Computed values

Within DFT-r2SCAN, Li4TeO5 (I4/m) is found to have a volume per atom of 9.2 Å³/atom. In the lab, Li4TeO5 (P-1) shows a volume of 9.12 Å³/atom (diffraction). In2GeO2 (Immm, orthorhombic) was studied in DFT-r2SCAN, where its D_calc equals 6.00 g/cc, its decomposition energy ΔEd (compound minus competing phases) equals 318 meV per atom, its cohesive energy per atom equals 3.79 eV/atom and its N(EF) equals 0.35 per eV per atom. Within DD-r2SCANH with spin-orbit coupling, BiGaO3 (P63/mmc, hexagonal) is found to have a theoretical band gap of 2.53 eV. Within r2SCAN+rVV10, AgZn2InSe4 (R3m, rhombohedral) is found to have a D_calc of 6.18 g/cc, a decomposition energy ΔEd (compound minus competing phases) of 37 meV per atom and a cohesive energy per atom of 3.12 eV/atom. CaZrWN4 (Pnma, orthorhombic) was studied in DFT-r2SCAN, where its formation energy equals -1.29 eV/atom. Within r2SCAN+U, at 0 K, by one route, Bi2CoMnO6 (R3, rhombohedral) is found to have a Psp of 82.3 μC cm⁻². Within r2SCAN+rVV10, Zr2PON (Pbca, orthorhombic) is found to have a formation energy of -2.28 eV/atom. Ca5NiPd2N2 (P4/mmm, tetragonal) was studied in DFT-r2SCAN, where its D_calc equals 4.33 g/cc, its decomposition energy ΔEd (compound minus competing phases) equals 49 meV per atom, its cohesive energy per atom equals 4.00 eV/atom and its N(EF) equals 0.26 per eV per atom. Within DFT-r2SCAN, BaCrMoTe4 (P-1, triclinic) is found to have a maximum local magnetic moment of 3.13 μ_B, a magnetization of 0.00 T, a magnitude of the spin polarization at the Fermi level of 0.00 % and a lowest energy among non-FM spin configurations, referenced to FM of -8 meV per magnetic atom. Sc3FeCo2 (P4/mmm, tetragonal) was studied in DFT-r2SCAN, where its net spin moment equals 0.43 Bohr magnetons per atom. Ca5VP4 (Pmc21, orthorhombic) was studied in DFT-r2SCAN, where its volume per atom equals 23.0 Å³/atom. Within DFT-r2SCAN, Lu4FeCo3C4 (P-4m2) is found to have a maximum local magnetic moment of 1.87 μ_B, a magnetization of 0.00 T, a magnitude of the spin polarization at the Fermi level of 0.00 % and a lowest energy among non-FM spin configurations, referenced to FM of -74 meV per magnetic atom. Co4Fe8V3O18(PO4)3 (C2, monoclinic) (transition: Néel) was studied in HSE06 fit to orders, Monte Carlo, where its T_N from exchange constants fitted to HSE06 energies of spin configurations equals 250 K. ZnScNb2N5 (C2/m, monoclinic) was studied in DFT-r2SCAN, where its volume per atom equals 12.0 Å³/atom. Bi2NiO5 (P-1, triclinic) was studied in r2SCAN+U+rVV10, where its D_calc equals 8.33 g/cc and its decomposition energy ΔEd (compound minus competing phases) equals 48 meV per atom. YReNSeF2 (P-1) was studied in r2SCAN+rVV10, where its volume per atom equals 16.5 Å³/atom. Within DFT-r2SCAN, ReB2-type WB2 is found to have a formation energy of -0.37 eV/atom. Within DFT-r2SCAN, BeB2ON2 (P3m1) is found to have a D_calc of 3.35 g/cc and a cohesive energy per atom of 6.56 eV/atom. Ti4Mn4N (P4/mmm) was studied in r2SCAN+DMFT at 600 K with a fixed double counting, paramagnetic, where its energy gap from paramagnetic DMFT equals 0.0 eV, its largest equal-time local moment along one axis in DMFT equals 2.13 μ_B and its largest long-lived local moment of the paramagnet along a single axis from dynamical mean-field theory equals 0.61 μ_B. Y4B3 (Pmma, orthorhombic) was studied in DFT-r2SCAN, where its D_calc equals 4.60 g/cc, its decomposition energy ΔEd (compound minus competing phases) equals 24 meV per atom, its cohesive energy per atom equals 5.39 eV/atom and its N(EF) equals 0.48 per eV per atom. CuGa3Rh2S8 (C2/m, monoclinic) (no spin) was studied in r2SCAN+rVV10, where its D_calc equals 4.56 g/cc and its cohesive energy per atom equals 4.27 eV/atom. ScSn2Bi3 (P3m1, trigonal) was studied in r2SCAN+rVV10, where its D_calc equals 7.74 g/cc, its decomposition energy ΔEd (compound minus competing phases) equals 39 meV per atom, its cohesive energy per atom equals 3.38 eV/atom and its N(EF) equals 0.13 per eV per atom. Within DFT-r2SCAN, Bi2TeO6 (Cmce, orthorhombic) is found to have a net spin moment of 0.00 Bohr magnetons per atom. Within r2SCAN+U, MnV4O5 (P63/mmc, hexagonal) is found to have a formation energy of -2.04 eV/atom. Within r2SCAN+rVV10, gamma-InSe is found to have an incompressibility of 28 GPa. When it is measured, the bulk modulus is 24 GPa (γ, single crystal, single-crystal XRD). Within DFT-r2SCAN, Co3Au (Pmmn, orthorhombic) is found to have a D_calc of 12.36 g/cc, a decomposition energy ΔEd (compound minus competing phases) of 135 meV per atom, a cohesive energy per atom of 4.27 eV/atom and a N(EF) of 0.62 per eV per atom. MoMnGe (Pnma, orthorhombic) was studied in DFT-r2SCAN, where its formation energy equals -0.13 eV/atom. AuSnO(BO3) (Cmcm, orthorhombic) was studied in r2SCAN+rVV10, where its formation energy equals -1.50 eV/atom. Ga7Te10 (R32, rhombohedral) was studied in r2SCAN+rVV10, where its volume per atom equals 31.4 Å³/atom. In the lab, Ga7Te10 (R32) shows a volume of 31.10 Å³/atom (diffraction). Within DFT-r2SCAN, Nb3Mn3AlSi2 (P-62m, hexagonal) (remark: the magnetic order is undecided) is found to have a maximum local magnetic moment of 3.24 μ_B, a magnetization of 0.75 T, a magnitude of the spin polarization at the Fermi level of 23 % and a lowest energy among non-FM spin configurations, referenced to FM of 0.0 meV per magnetic atom. VO2(M1) (P21/c) was studied in r2SCAN+U+rVV10, where its D_calc equals 4.68 g/cc. In the lab, it shows a density of 4.65 g/cm³ (monoclinic, X-ray density). Within r2SCAN+rVV10, HgAlSiSb3 (C2221, orthorhombic) is found to have a D_calc of 5.83 g/cc, a decomposition energy ΔEd (compound minus competing phases) of 97 meV per atom and a cohesive energy per atom of 2.93 eV/atom.